crystal, symmetry, system, method, remark, result, expt.
K2TeCl4I2, I4/m, -, PBEsol, -, electron band mass 0.60 m_e, -
C4H8I4Sn, "P-42_1c, tetragonal", at 4.5 gigapascals, r2SCAN+D3(BJ), -, theoretical Eg 3.15 eV, -
C4H12Br4FeAs, F-43m, at 1 GPa, PET-OMat-S+D3(BJ) (machine-learned potential), -, V/N 13.5 Å^3/atom, -
LaMnGe, P4/nmm, +1% uniaxial strain along [001], r²SCAN, doubtful: it relaxed to a cell whose proportions differ from the given one's by over 8%, "density of states within about 0.2 eV of the Fermi energy 0.485 states/eV per atom; spin polarization ratio near the Fermi energy -58.72 %; largest local spin magnetic moment μ_spin 4.060 μB; atomic orbital magnetic moment (most magnetic element) 0.006 μB; total energy per atom referenced to zero strain 0.385 meV/atom; σ (uniaxial, tension positive) 0.468 GPa", "unstrained LaMnGe (P4/nmm): ordered moment 3.58 μB (for Mn, 2 K, neutron powder diffraction)"
MnFe2Zn, "P4/mmm, tetragonal", -, SevenNet-0 (machine-learned potential), -, formation energy per atom 0.02 eV/atom, -
Er2CF2, "P-3m1, trigonal", -, SevenNet-0 (machine-learned potential), doubtful: it relaxed to a cell whose proportions differ from the given one's by over 8%; without LO-TO splitting, highest phonon wavenumber at q = 0 (without LO–TO splitting) 448 cm⁻¹, -
Ti4Ru5Al, "P4/mmm, tetragonal", +2.4% uniaxial strain parallel to [100], SevenNet-l3i5 (machine-learned potential), -, V/N 14.6 Å^3/atom, -
CoCu4Al7, "Cmm2, orthorhombic", at 4 gigapascals, PBEsol, -, density of states within about 0.4 eV of the Fermi energy 0.396 states/eV per atom, -
Zn2HfSnO6, "R3, rhombohedral", -, r²SCAN, -, V/N 11.4 Å^3/atom, -
Hf2FePdP2, "P-4m2, tetragonal", -, PBEsol, -, formation energy per atom -0.86 eV/atom, -
Mg8Cu5AuGe2, "C2/m, monoclinic", -, BEEF-vdW, -, V/N 17.1 Å^3/atom, -
ScTa2Ga4, I4/mmm, on the lattice of ScV2Ga4, PBEsol, -, density of states within about 0.2 eV of the Fermi energy 0.386 states/eV per atom; shear modulus (VRH average) 113.4 GPa; E_Hill 289.8 GPa; elastic tensor component C11 320.4 GPa; elastic tensor component C12 183.0 GPa; elastic tensor component C13 140.4 GPa, -
Hf3NbC2Si2, "P3m1, trigonal", +3% uniaxial strain parallel to [1-100], r²SCAN, -, average lateral strain -0.889 %, -
CdVO3, I4/mcm, -, optPBE-vdW, -, net spin moment 0.19 μB per atom, "CdVO3 (Pnma): net moment 0.2 μB/atom (roughly, at 2 K, by SQUID magnetometry, on a polycrystal)"
ZrNbCAs, "P6_3mc, hexagonal", -, PBEsol, -, relative energy taking the P-3m1 atomic ordering with 10% unlike-species pairs as zero -1.881 meV/atom, -
Sn2ZrO4, P42/mbc, -, MACE-MPA-0 (machine-learned potential), without LO-TO splitting, highest phonon wavenumber at q = 0 (without LO–TO splitting) 573 cm⁻¹, -
Pb2Ge2SSe3, "Cmmm, orthorhombic", -, r²SCAN, -, V/N 25.5 Å^3/atom, -
Co7Ni2Cu, "P3m1, trigonal", -, EAM (force field), -, V/N 11.2 Å^3/atom, -
VTiMoS6, "P3m1, trigonal", at the lattice parameters of WTiMoS6, MS0, -, net spin moment 0.11 μB per atom, -
Pb2CdSnTe4, "R3m, rhombohedral", at 2 gigapascals, PBEsol, -, theoretical Eg 0.00 eV, -
beta-tridymite SiO2, "P6_3/mmc, hexagonal", sheared by +0.75% between the [11-20] and [0001] axes, mTASK, -, electron band mass 0.58 m_e, "SiO2 (amorphous): electron mass 0.5 m_e (film, tunnelling effective mass, thermally grown thin oxide, Fowler-Nordheim tunnelling)"
C14H24Ge2, "C2/m, monoclinic", -, HSE06+D3, doubtful, electron band mass 2.35 m_e, -
Al2STe2, "Imm2, orthorhombic", -, RPA@r2SCAN, -, formation energy per atom -0.86 eV/atom, -
InSbSiTe4, -, 2D sheet, HSE06@PBE, -, theoretical Eg 0.41 eV, -
ZrTi2Ta6, "C2/m, monoclinic", -, r²SCAN, without LO-TO splitting, highest phonon wavenumber at q = 0 (without LO–TO splitting) 195 cm⁻¹, -
triclinic CaGe2O5, -, biaxially strained by +1% in the (010) plane, HSE06, -, theoretical Eg 4.46 eV, -
Al5GaN5As, "P1, triclinic", -, r²SCAN, -, theoretical Eg 1.37 eV, -
As4SO7, "P-1, triclinic", -, rev-vdW-DF2, doubtful, hole effective mass mh* harmonically averaged over directions 1.612 m_e, -
TiNbSb, "P4/nmm, tetragonal", -, optB88-vdW, -, V/N 19.1 Å^3/atom, -
pre-perovskite PbTiO3, "I4/m, tetragonal", at 5 gigapascals, HSE06, -, theoretical Eg (direct) 3.279 eV, -
AgNi3Cu2, "P-3m1, trigonal", -, r²SCAN, -, shear sound speed (polycrystalline) 2.563 km s⁻¹; θD from elastic constants 375.2 K, -
C6H10O6, "C2, monoclinic", at 6 gigapascals, HSE06+D3(BJ), doubtful, electron band mass 4.95 m_e, -